DFT results

Q: What does optB88-vdW give for brannerite-type MgV2O6 [C2/m]?
A: The volume is 11 A^3/atom.
When it is measured, the volume is 11.28 Å³/atom (diffraction).

Task: estimate the r2SCANh result for ZnSO4·7H2O [P212121].
Answer: unit cell dimension a 6.710 angstrom, unit cell dimension b 11.805 angstrom and cell length c 11.974 angstrom

Q: What does optB86b-vdW give for osmium ditelluride [Pa3̄, #205]?
A: The unit cell dimension a is 6.447 angstrom.
In the lab, it shows a = 6.37 Å (C2 (pyrite type)).

Task: estimate the HSEsol result for Co3Sn2S2 [R-3m].
Answer: E_form -0.3 eV per atom

Q: What does r2SCAN0 give for C15 YFe₂ [Fd3̄m, #227]?
A: The volume is 18 A^3/atom.

Q: What does r2SCAN+D3 give for Hg1 In2 Te4 [I4̄2m, #121]?
A: The volume is 35 A^3/atom.
When Hg1 In2 Te4 (I-4) is measured, the volume is 33.81 Å³/atom (diffraction).

Q: What does r2SCAN+rVV10 give for spinel ZnFe2O4 [Fd-3m]?
A: The single-crystal elastic constant C33 is 252 GPa, the single-crystal elastic constant C44 is 89.7 GPa and the single-crystal elastic constant C66 is 89.7 GPa.
Experimentally, it has a C44 of 75.9 GPa (single crystal, 0 K, ultrasound velocity).

Task: estimate the DFT (PBEsol) result for spinel germanium(IV) nitride.
Answer: E_form -0.1 eV per atom
In the lab, Ge3N4 (phase not stated) shows a formation enthalpy of -61.9 kJ/mol, or -0.0917 eV/atom (298 K).

Q: What does r2SCAN+D3 give for α-aluminium hydride?
A: The volume is 8 A^3/atom.
Experimentally, AlH3 (Pnnm) has a volume of 9.52 Å³/atom (293 K, diffraction).

Task: estimate the hybrid DFT (HSE06) result for half-Heusler titanium nickel stannide.
Answer: calculated bandgap energy 0.6 eV

Task: estimate the AM05 result for A15 Ti₃Ir [Pm3̄n, #223].
Answer: E_form -0.6 eV per atom

Task: estimate the r2SCAN0 result for Ba1 In2 O4 [P2₁/c, #14].
Answer: E_form -2.2 eV per atom